Computed values

formula, space group, case, method, remark, calculated VBM–CBM gap [eV], measured
Ga2TeS, P63mc, "sheet, 2 layers", HSE06+D3(BJ), -, 1.3, -
Mo₂SiGe₃(010) surface, "Cm, no. 8", 8.2 Å thick, DFT (PBEsol), -, 0.0, -
LaRuNAs, "P4/nmm, no. 129", -, HSEsol, -, 0.0, -
Mg3Sn5O8, Cmm2, -, HSE06+D3, -, 1.2, -
K₂LaBiSe₄, "P2/m, no. 10", -, DFT (r2SCAN), -, 2.1, -
SrZnOTe, Cmc21, "(100) surface, 4.2 Å film", r²SCAN+rVV10, -, 2.7, -
CaPtO₃, "P6₃22, no. 182", -, hybrid DFT (HSE06), -, 3.9, -
CaYCu₂Ga₄(110) surface, "Amm2, no. 38", 8.9 Å thick, HSEsol, -, 0.0, -
MgCdZn₂Te₄(11-20) surface, "P3m1, no. 156", 4.4 Å thick, hybrid DFT (HSE06), -, 3.4, -
Yb₆O₆Se₂S, "P-31m, no. 162", -, M11, 4f levels left out, 7.8, -
La₈Al₂Ge(100) surface, "C2/m, no. 12", 8.8 Å thick, DFT (PBEsol), -, 0.0, -
TiNb₄Mo₅(110) surface, "P4/mmm, no. 123", 6.8 Å thick, HSEsol, -, 0.0, -
TlBr, P63/mmc, -, r²SCAN+rVV10+SOC, -, 1.8, TlBr (Pm-3m): band gap = 2.68 eV
Si₃GeS₈, "I-42m, no. 121", -, rev-vdW-DF2, -, 1.1, -
La₄GaSb(100) surface, "C2/c, no. 15", 4.1 Å thick, r²SCAN+SOC, -, 0.0, -
Zr₂Ti₃Ge₄(010) surface, "P2₁/c, no. 14", 3.4 Å thick, HSEsol, -, 0.0, -